Simulation summary

compound  symmetry  case  method  remark  result  measured
CsRb2RhO4  I-4m2  -  DFT-PBEsol  -  formation energy -1.14 eV per atom  -
LaAu2AlO4  C2/m  -  DFT-HSE06  -  theoretical band gap 2.29 eV  -
Ir3InB  R-3m  -  MACE-MPA-0 (machine-learned potential)  -  softest optical mode frequency at q = 0 (negative if unstable) 55.42 cm^-1  -
La2LuScGa4  P4/mmm  -  DFT-r2SCAN  -  unit-cell parameter a 5.076 Å; length of lattice vector c 7.171 Å; calculated density 6.981 g/cc; nearest-neighbor distance averaged over all atoms 3.035 Å  -
MgTiF6  P-31c  -  DFT-PBEsol  -  formation energy -3.48 eV per atom  -
AlSeCl  Pmmn  -  r2SCAN50  -  theoretical band gap 4.57 eV  -
LaPd  P63/mmc  -  rev-vdW-DF2  -  volume per atom 27.2 Å^3/atom  -
SnBiTe3  R-3  -  PBEsol+D3(BJ)  -  volume per atom 32.1 Å^3/atom  -
Fe2Sn  P-3m1  -  DFT-PBEsol  -  total magnetic moment per atom 1.51 μ_B/atom  -
MnInF6  R-3m  -  DFT-HSE06  -  total magnetic moment per atom 0.25 μ_B/atom  -
Sr4AgCu3  Pmm2  -1% uniaxial strain along [100]  DFT-r2SCAN  -  maximum distance from Cu to its first-shell neighbors 2.685 Å; avg. transverse strain εT 0.367 %  -
Ti3GaN2  P63/mmc  -  DFT-PBEsol  -  softest optical mode frequency at q = 0 (negative if unstable) 83.17 cm^-1  -
LaScO3 (lanthanum scandate)  Imma  on the lattice of LaYO3  DFT-HSE06  -  theoretical lowest direct bandgap 5.179 eV  unstrained LaScO3 (Pnma): band gap 6.0 eV (onset of optical conductivity)
In5SnBi2AsTe  P1  -  MACE-MPA-0 (machine-learned potential)  -  volume per atom 36.5 Å^3/atom  -
Pt (platinum)  R-3m  +2% biaxial strain in the (0001) plane  TM  doubtful  E(ε) − E(0) 13.57 meV atom⁻¹  -
TaSn2S4Se2  C2/m  -  TM  doubtful: it includes the strain energy of another functional's geometry  formation energy -0.64 eV per atom  -
pyrite-type zinc peroxide  -  +3% uniaxial strain along [110], other dimensions held  DFT-PBEsol  -  optical reflectivity at a wavelength of 589 nm 14.27 %; real refractive index (589 nm) 2.214; imaginary part of the refractive index at 589 nm 0.001; real refractive index (193 nm) 2.176; imaginary part of the refractive index at 193 nm 0.548  -
MgSc4Ag2Zn  R-3m  -  DFT-r2SCAN  -  incompressibility 76 GPa  -
NaCuPS4  I-4  -  WC  doubtful  volume per atom 22.0 Å^3/atom  -
CoRu2Ni3GeSi5  P4mm  -  DFT-PBEsol  -  volume per atom 12.1 Å^3/atom  -
La5AgSe8  I-4  -  DFT-HSE06  -  unit-cell parameter a 8.997 Å; length of lattice vector c 9.111 Å; calculated density 6.458 g/cc; nearest-neighbor distance averaged over all atoms 2.989 Å  -
BaLi4Sb2  R-3m  -  DFT-r2SCAN  -  unit-cell parameter a 4.774 Å; length of lattice vector c 26.41 Å; calculated density 3.904 g/cc; nearest-neighbor distance averaged over all atoms 2.910 Å; d_min(Li–first shell) 2.773 Å; maximum distance from Li to its first-shell neighbors 3.172 Å  -
GdAgOSe  P4/nmm  -  optB86b-vdW+U  -  theoretical band gap 1.05 eV  -
C5H5FAtN  P21/m  -  r2SCAN+D4  without LO-TO splitting  maximum zone-center phonon frequency (no LO-TO splitting) 3242 cm^-1  -
C6H4Br2O2S  Pc  -  r2SCAN+D3(BJ)  -  volume per atom 13.5 Å^3/atom  -
InAsS3Se  P1  on the lattice of InPS3Se  DFT-r2SCAN  -  incompressibility 25 GPa  -
eta-manganese(II) nitride  I4/mmm  spins alternating (110) planes  DFT-r2SCAN  -  calculated density 6.097 g/cc; nearest-neighbor distance averaged over all atoms 1.992 Å  -
ScNb3C2P2  P3m1  -  DFT-HSE06  -  volume per atom 13.7 Å^3/atom  -
CaCoNiSi2  I-4m2  -  DFT-PBEsol  -  incompressibility 119 GPa  -
Mn3Co3Ni2  Immm  +1% biaxial strain in the (100) plane  DFT-HSE06  -  total magnetic moment per atom 2.22 μ_B/atom  -
Cs2NaTiCl6  Fm-3m  at 3 GPa  DFT-PBEsol  -  total magnetic moment per atom 0.10 μ_B/atom  -
Sn6Ge5Si  P3m1  -  vdW-DF-cx  -  electronic DOS in a window of about ±0.4 eV centered on the Fermi energy 0.188 states/eV per atom  -